Formula, Space group, Theory, Remark, E_form [eV per atom], lab value
Na₂Be₄(B₂O₅)(BO₃)₂, P1, optB86b-vdW, -, -2.64, -
Cs₂W₃O₉(TeO₃), P6₃, r²SCAN, -, -2.20, -
HgCl, I4/mmm, DFT-LDA, -, -0.66, formation enthalpy = -63.32 kcal/mol for Hg2Cl2 (298.15 K)
potassium metasilicate, P2₁/c, "BEEF-vdW, with its ensemble's spread", -, -2.36, "K2SiO3 (orthorhombic): formation enthalpy = -1542 kJ/mol, or -2.664 eV/atom"
pyrope (Mg₃Al₂Si₃O₁₂), -, HSE06+D3, -, -3.05, "formation enthalpy = -3.2578 eV/atom (pyrope, 298 K)"
orthorhombic lanthanum indium oxide, Pnma, LAK, -, -2.85, -
wolframite-type manganese(II) molybdate, P2/c, GGA-PBE, -, -1.84, MnMoO4 (C2/m): formation enthalpy = -290.7 kcal/mol (298 K)
IrGe, Pnma, SCAN, -, -0.41, formation enthalpy = -66.21 kJ/mol (direct synthesis calorimetry)
marcasite-type ruthenium diantimonide, Pnnm, GGA-PBEsol, -, -0.26, "formation enthalpy = -50.39 kJ/mol, or -0.1741 eV/atom (powder, high-temperature direct synthesis calorimetry)"
rutile germanium oxide, -, GGA-PBE, -, -1.58, "formation enthalpy = -138.6 kcal/mol (tetragonal, 298 K)"
Fe2P-type Pt2Ge, P-62m, B3LYP, -, -0.41, -
yttrium tritelluride, Cmcm, GGA-PBE, -, -0.93, -
ScSI, Pmmn, "HSE06, corrected for spin-orbit coupling", -, -1.85, -
Nb₂AlC MAX phase, P6₃/mmc, OFR2, -, -0.60, -
Tm₂ZnS₄, Pnma, MS2, -, -1.80, -
Lu₅Si₃, P6₃/mcm, RPBE, -, -0.67, -
α-arsenic(III) telluride, -, AM05, -, -0.02, formation enthalpy = -9 kcal/mol (298 K)
calcite (calcium carbonate), -, revPBE+D3, -, -2.27, formation enthalpy = -1207.6 kJ/mol (298 K)
Co3Sn2S2, R-3m, r²SCANh, -, -0.26, -
sillenite Bi₁₂GeO₂₀, -, vdW-DF2, -, -1.44, -
orthorhombic palladium diselenide, Pbca, optB88-vdW, -, -0.26, -
stannite-type copper zinc tin selenide, -, HSE06+D3, -, -0.48, "Cu2ZnSnSe4 (I-4): formation enthalpy = -391.91 kJ/mol (298 K, calorimetry from elements)"
thallium bismuth ditelluride, R3̄m, RPBE, -, -0.33, -
B2 NiGa, Pm-3m, DFT-LDA, -, -0.43, "formation enthalpy = -89.7 kJ/mol (give or take 0.02, by high-temperature direct synthesis calorimetry)"
CaMg₂, P6₃/mmc, rev-vdW-DF2, -, -0.14, formation enthalpy = -39.4 kJ/mol (by acid solution calorimetry)
Pd2Ga, Pnma, B3LYP, -, -0.70, "formation enthalpy = -193.2 kJ/mol (powder, direct synthesis calorimetry)"
inverse spinel cobalt gallate, Imma, revPBE, -, -1.35, -
carlinite (thallous sulfide), -, DFT-LDA, -, -0.30, "Tl2S (R-3): formation enthalpy = -22.7 kcal/mol, or -0.328 eV/atom (298 K)"
Rb₄Ge(P₂S₆)₂, C2/c, revPBE, it relaxed far from the starting structure, -0.67, -
yttrium nickel borocarbide, I4/mmm, r²SCAN, -, -0.56, -
Sm₄GaSbS₉, Aea2, vdW-DF3-opt2, -, -1.66, -
CaCl2-type calcium dibromide, -, r²SCAN+D3, -, -2.31, formation enthalpy = -675 kJ/mol (298 K)